DFT results

Formula  Symmetry  System  experimental value  Theory  Volume [Å³/atom]
SrSnSe₃  Pm3̄m, #221  -  -  GGA-PBEsol  29
K₂CdSiTe₄  I4̄2m, #121  (110)-plane biaxial strain: +1%  -  r²SCAN  34
Ta₈Nb₂Pd  C2/m, #12  uniaxial strain ε = -0.8% along [010]  -  SevenNet-0 (machine-learned potential)  18
Ag8InSn2  C2/m  -  -  GGA-PBEsol  18
C52H62Si2  P-1  at 3 GPa  C52H62Si2 (P-1) at ambient pressure: volume 9.86 Å³/atom (296 K, diffraction)  r2SCAN+D3(BJ)  8
ordered Mg₀.₂₅Cd₀.₇₅Se₀.₂₅Te₀.₇₅  Amm2, #38  -  -  GGA-PBEsol  32
Pb₄SnSe₂Te₃  Imm2, #44  -  -  GGA-PBEsol  31
MgZn₂SSe₂  Imm2, #44  -  -  B3PW91  23
ZrSi5N8  I-4  -  -  LDA  10
PdCuGa₂  P4/mmm, #123  -  -  r²SCAN  14
C₆H₅I₂N  P2₁2₁2₁, #19  (010)-plane biaxial strain: -1%  unstrained C6H5I2N (P212121): volume 14.58 Å³/atom (200 K, diffraction)  r2SCAN+D3(BJ)-ATM  14
ordered In₀.₅Al₀.₅Bi  Cm, #8  -  -  GGA-PBEsol  35